Calculations on Ag2Mg2CO (R3m) (+1.6% biaxial strain in the (0001) plane) with DFT (PBEsol) yield a perpendicular strain ε⊥ along the (0001) normal of -1.411 %.
Calculations on ordered Hg0.5Zn0.5Te (R3m) (+1.5% [1-100]/[0001] shear strain) with DFT (PBEsol) yield an E_strain of 0.345 meV atom⁻¹ and a shear stress component of 0.237 GPa.
Calculations on Ag6STeBr2 (C2) (lattice fixed to that of Ag6STeI2) with HSE06@PBE yield a computed Eg^dir of 1.296 eV.
Calculations on Fe2CoNiB2 (Fmm2) with DFT (PBE) yield a unit cell dimension a of 4.210 Å, a b-axis length of 7.038 Å, a c lattice constant of 7.244 Å, a density ρ of 7.765 g/cm³ and an average distance from each atom to its closest neighbor of 2.139 Å.
Calculations on γ-CuBr (F-43m) with r2SCAN meta-GGA yield a CBM effective mass of 0.19 mₑ. Experiment gives CuBr (F-43m) an electron mass of 0.21 m_e (zinc blende).
With DFT (PBEsol), we obtain for ordered Mo0.5W0.5S2 (P-6m2) a computed Eg^dir of 1.546 eV. Experiment gives Mo0.5W0.5S2 (alloy, P63/mmc) a smallest direct gap of 1.86 eV (300 K, A exciton transition energy, exciton binding not added).
Calculations on YIn2N3 (P-3m1) with HSE03 yield a computed Eg^dir of 1.558 eV.
With r2SCAN meta-GGA, we obtain for BaPbSn2O6 (P4/mmm) a computed E_gap of 1.8 eV.
With DFT (PBE), we obtain for IrPd (P-3m1) (lattice fixed to that of NiPd) an average DOS within approximately ±0.2 eV of the Fermi level of 1.062 states/eV per atom.
With DFT (PBE), we obtain for MoZrC2 (P63mc) (at 6 GPa) a volume of 14 A^3/atom.
Calculations on Ge2NPO (Cc) with DFT (PBEsol) yield a CBM effective mass of 0.27 mₑ.
Calculations on HgGeO3 (R32) (-2% biaxial strain in the (0001) plane) with DFT (PBEsol) yield an E_strain of 11.57 meV atom⁻¹ and a ⟨σ∥⟩ (tension positive) of -7.766 GPa.
With PBEsol+U, we obtain for Ti2N2FBr (Pmm2) a CBM effective mass of 0.57 mₑ.
Calculations on Lu2RuFeSi2 (P-4m2) with DFT (PBEsol) yield an enthalpy of formation of -0.8 eV/atom.
Calculations on GaAl2B3Sb6 (P3m1) with PBEsol+D3(BJ) (remark: doubtful: it includes the strain energy of another functional's geometry) yield an enthalpy of formation of 0.4 eV/atom.
Calculations on ScInO3 (R32) with SevenNet-0 (machine-learned potential) (remark: without LO-TO splitting) yield an ω_max(Γ) of 586 cm^-1.
Calculations on a two-dimensional crystal of In3Al2GaSe6 (biaxially strained in plane by +0.75%) with PBE0@PBE yield a computed E_gap of 3.3 eV.
Calculations on ordered In0.25Ga0.25Al0.5P0.75As0.25 (Amm2) (Amm2-ordered, unlike-pair fraction 100%) with DFT (PBE) yield a volume of 23 A^3/atom.
With r2SCAN meta-GGA, we obtain for SnSi2O6 (C222) ((100) biaxial strain, ε∥ = +3%, ε⊥ = 0) (remark: doubtful) a directionally averaged hole effective mass (harmonic mean) of 2.359 mₑ.
Calculations on SnGeO4 (P21/c) (-1% biaxial strain in the (001) plane) with DFT (PBEsol) yield an E_strain of 2.547 meV atom⁻¹ and a ⟨σ∥⟩ (tension positive) of -3.486 GPa.
Calculations on B3 MgTe with AM05 yield a volume of 34 A^3/atom. Measurements on MgTe (P63mc) find a volume of 32.42 Å³/atom (diffraction).
With GFN1-xTB (tight binding), we obtain for WMoS2Se2 (P3m1) (remark: doubtful: it relaxed to a cell whose proportions differ from the given one's by over 8%) a volume of 18 A^3/atom.
Calculations on VSe (P63/mmc) with DFT (PBE) (remark: not the ground state; doubtful) yield an average distance from each atom to its closest neighbor of 2.610 Å, a c lattice constant of 5.815 Å and an average distance from the V site to its 8 nearest neighbors of 2.685 Å. In the lab, it shows a = 3.66, c = 5.988 Å (powder).
With DFT (PBEsol), we obtain for CaIrO3-type Ga2O3 (Cmcm) an E − E(C2/m) of 252.2 meV atom⁻¹.